r²SCAN run on TiMo2N3 [P-6m2] finished: ΔH_f = -0.9 eV/atom
rigid-ion Morse (force field) run on LiNbO3-type magnesium titanate finished: elastic stiffness coefficient c44 = 97.98 GPa, Poisson's ratio ν_H in the Hill approximation = 0.274, polycrystalline P-wave velocity = 9.266 km s⁻¹, aggregate shear-wave velocity V_S = 5.171 km s⁻¹, θ_D from the mean sound velocity = 788.1 K [lab value: MgTiO3 (R-3): Debye temperature 687 K (from elastic constants, from the density and sound velocities measured by Liebermann); MgTiO3 (ilmenite structure, R-3): longitudinal speed of sound 8.38 km/s (polycrystal), transverse speed of sound 4.49 km/s (polycrystal)]
GGA-PBE run on zinc-blende GaN [F-43m] finished: hole conductivity effective mass (directional harmonic mean) = 0.349 mₑ [lab value: GaN (hexagonal, P63mc): hole mass 0.6 m_e (298 K)]
MACE-MPA-0 (machine-learned potential) run on ScYAlN3 [P3m1] finished: frequency of the lowest Γ-point optical mode (negative values denote imaginary frequencies) = 130.8 cm^-1
HSE06@PBE run on sinoite (disilicon dinitride oxide), (001) biaxial strain, ε = +3% finished: calculated bandgap energy = 6.1 eV
DFT-LDA run on Ge₅Si₃ [P3m1], (0001) biaxial strain, ε = +2.4% finished: calculated bandgap energy = 0.0 eV
GGA-PBEsol run on GaIn₇As₆Sb₂ [Pm] finished: shortest As nearest-neighbour distance = 2.469 Å, longest As–X distance (X = first-shell neighbor) = 2.682 Å
GGA-PBEsol run on NiCoFe₂ [P4/mmm] finished: density of states within about 0.2 eV of the Fermi energy = 1.179 states/eV per atom, Fermi velocity averaged over the Fermi surface = 2.328 10⁵ m/s, spin polarization near the Fermi level = -75.99 %, highest spin magnetic moment among all atomic sites = 2.661 Bohr magnetons
MACE-MPA-0 (machine-learned potential) run on In₂Ti₄CN [P3̄m1], +1.5% [112̄0] uniaxial strain finished: volume = 15 A^3/atom
GGA-PBEsol run on ZnGeSi2N4 [I-4], -1% uniaxial strain along [001] (remark: doubtful) finished: density of states within about 0.2 eV of the Fermi energy = 0.080 states/eV per atom
GGA-PBE run on rhombohedral KNbO3 [R3m] finished: calculated bandgap energy = 2.5 eV
HSEsol run on β-lithium orthovanadate finished: calculated bandgap energy = 5.7 eV [lab value: optical gap 3.87 eV (single crystal, UV-visible transmission edge)]
GGA-PBEsol run on calcium titanate [Amm2] finished: average electronic part of the relative permittivity = 5.751, zero-frequency electronic refractive index (directional average) = 2.398 [lab value: CaTiO3 (Pnma): electronic permittivity 6 (square of refractive index); CaTiO3 (perovskite, optically isometric): refractive index 2.38 (at 589 nm, stabilised by a few per cent calcium aluminate in solid solution)]
GGA-PBE run on bismuth titanate [C2/m], at 4 GPa finished: length of lattice vector a = 5.471 Å, lattice parameter b = 5.397 Å, unit-cell parameter c = 16.61 Å, density = 8.006 g cm⁻³, ⟨d_NN⟩ = 1.999 Å, shortest O nearest-neighbour distance = 1.774 Å [lab value: Bi4Ti3O12 (phase not stated) at ambient pressure: density 7.8 g/cm³ (single crystal, pycnometric)]
PET-OMAD-S (machine-learned potential) run on AlGa₂BN₄ [P3m1] finished: frequency of the lowest Γ-point optical mode (negative values denote imaginary frequencies) = 112.0 cm^-1
GGA-PBEsol run on Co₂PBr [P6̄m2] (remark: doubtful) finished: density of states within about 0.2 eV of the Fermi energy = 0.509 states/eV per atom
GGA-PBEsol run on Cu₃Ni₂ [I4/mmm], +3% [110] uniaxial strain finished: avg. transverse strain ε_T = -1.124 %
PBE+D3 run on ZnCa₂Ge [Fmmm] finished: volume = 23 A^3/atom
MACE-MPA-0 (machine-learned potential) run on Cu₂LiNaS₂ [Immm] (remark: without LO-TO splitting) finished: top zone-centre optical mode = 407 cm^-1
PBE+D3 run on rocksalt cadmium selenide finished: incompressibility = 70 GPa [lab value: bulk modulus 74 GPa (6-coordinate, high-pressure phase)]
PET-OMat-S (machine-learned potential) run on GeSi₃C₃Sn [Pm] (remark: without LO-TO splitting) finished: top zone-centre optical mode = 778 cm^-1
GGA-PBE run on stannous sulfate, two-dimensional structure finished: calculated bandgap energy = 4.4 eV
GGA-PBE run on strontium copper tellurate [I4/m] finished: density = 5.863 g cm⁻³, ⟨d_NN⟩ = 2.102 Å, length of lattice vector a = 5.471 Å, unit-cell parameter c = 8.750 Å, mean Te-site bond distance (CN = 6) = 1.963 Å [lab value: a = 5.431, c = 8.466 Å (diffraction)]
LDA (VWN) run on Nb₂ZrN₃ [P3̄m1] finished: density of states within about 0.2 eV of the Fermi energy = 0.420 states/eV per atom
GGA-PBEsol run on Pb₂Cs₂ClBr₅ [Fmm2], (010) biaxial strain, ε = -1.6% finished: volume = 37 A^3/atom
GGA-PBE run on Al₇Rh₃MoW [P312] finished: volume = 15 A^3/atom
GFN1-xTB (tight binding) run on Ga2AlAs3 [Cm] finished: Hill-averaged shear modulus G_H = 27.77 GPa, E_Hill = 72.04 GPa, ω_max(Γ) of the simulation cell = 320.7 cm^-1, ΔE relative to the Imm2 configuration = 2.591 meV per atom
DFT-LDA run on Zn₅MgO₆ [Cm], (001) in-plane biaxial strain of +1.6%, no out-of-plane cell relaxation finished: CBM effective mass = 0.17 mₑ
SevenNet-0 (machine-learned potential) run on Ti3CrMo2N6 [P-6], -0.75% biaxial strain in the (0001) plane finished: E(ε) − E(0) = 1.295 meV per atom, average of the two in-plane principal stresses (tension taken as positive) = -2.564 GPa
MACE-MPA-0 (machine-learned potential) run on tetragonal tungsten disilicide [I4/mmm], (100) biaxial strain, ε = -0.5% finished: volume = 13 A^3/atom [lab value: unstrained WSi2 (I4/mmm): volume 13.48 Å³/atom (diffraction)]
GGA-PBEsol run on NiNaAgF₄ [I4mm] finished: total magnetic moment per atom = 0.3 μB per atom
GGA-PBEsol run on GaAlSc₄N₆ [P4/nmm], (100) biaxial strain, ε = -1.5% finished: volume = 10 A^3/atom